Q: What does r²SCAN give for the (112) face of CoReP in Pnma, no. 62?
A: The surface energy is 2.0 J/m2.

Task: estimate the r²SCAN+rVV10 result for SnCrO₄F₂ in C2/m, no. 12.
Answer: enthalpy of formation -2.0 eV atom⁻¹

Q: What does r²SCAN give for NiRu3Os6Cu6Zn2H2 in P3m1?
A: The modulus of elasticity in shear is 112 GPa and the Young's modulus is 291 GPa.

Q: What does r²SCAN give for MoZrSr₂O₆ in P2₁/c, no. 14?
A: The modulus of elasticity in shear is 80 GPa and the Young's modulus is 206 GPa.

Q: What does GW (G0W0 from r²SCAN) give for WBSeS2 in R3m (start: r²SCAN)?
A: The computed band gap is 1.4 eV.

Task: estimate the r²SCAN result for the (022̄1) face of GaNi₃Mg₂ in R3̄m, no. 166 (NSP calculation).
Answer: work function 4.2 eV

Task: estimate the r²SCAN+rVV10 result for WC-type HfS.
Answer: B_0 164 GPa

Task: estimate the HSE06 result for NdPrF₆ in P321, no. 150 (remark: 4f levels left out).
Answer: computed band gap 9.9 eV

Q: What does r²SCAN give for the (021) face of Pd₃Ta in Pmmn, no. 59?
A: The surface energy is 2.2 J/m2.

Task: estimate the r²SCAN result for RuAcGe in P4/nmm, no. 129.
Answer: average volume per atom 24 Å³/atom

Q: What does HSE06 give for CaBaH₄ in Pnma, no. 62?
A: The computed smallest valence-to-conduction band separation at the same k-point is 2.99 eV.

Q: What does r²SCAN give for the (110) face of Sc₃BiS₆ in Ia3̄, no. 206?
A: The surface energy is 0.6 J/m2.

Q: What does r²SCAN give for the (001) face of Ca₉Si₄O₁₈ in P2₁, no. 4?
A: The surface energy is 0.9 J/m2.

Q: What does r²SCAN+rVV10 give for PdTa₂Te₄ in P3̄m1, no. 164?
A: The B_0 is 49 GPa.

Task: estimate the r²SCAN result for the (20-21) surface of NiPt in P63/mmc.
Answer: work function 5.2 eV

Q: What does r²SCAN give for ZnIr₄Ni₃ in P6̄m2, no. 187?
A: The magnetic moment per atom is 0.6 μB/atom.

Q: What does r²SCAN give for TiHfCa₂O₆ in R3, no. 146?
A: The electronic dielectric permittivity ε_el (r2SCAN meta-GGA) is 4.61.

Q: What does r²SCAN+rVV10 give for CuN₂H₆Br in C2/c, no. 15?
A: The average volume per atom is 11 Å³/atom.
Measurements on it find a volume of 11.30 Å³/atom (100 K, diffraction).

Q: What does r²SCAN give for Mo13As2 in I4/mmm?
A: The magnetic moment per atom is 0.0 μB/atom.

Q: What does HSE06 give for BeSr₂S₃ in Pnma, no. 62?
A: The average volume per atom is 22 Å³/atom.

Q: What does r²SCAN+U give for the (102) face of AlScNiO₄ in P4₁22, no. 91?
A: The surface energy is 1.9 J/m2.

Q: What does r²SCAN give for the (102) face of W₂HfB₃ in Pnma, no. 62?
A: The work function is 4.5 eV.

Task: estimate the LDA result for YbBaO₂ in R3̄m, no. 166.
Answer: ρ 9.07 g/cm^3, energy relative to competing phases 20 meV/atom and Fermi-level density of states 1.10 per eV per atom

Q: What does r²SCAN give for the (101) face of TaGa₄Zn₈Sb₃N₁₆ in P4̄, no. 81 (remark: may be polar)?
A: The surface energy is 2.0 J/m2.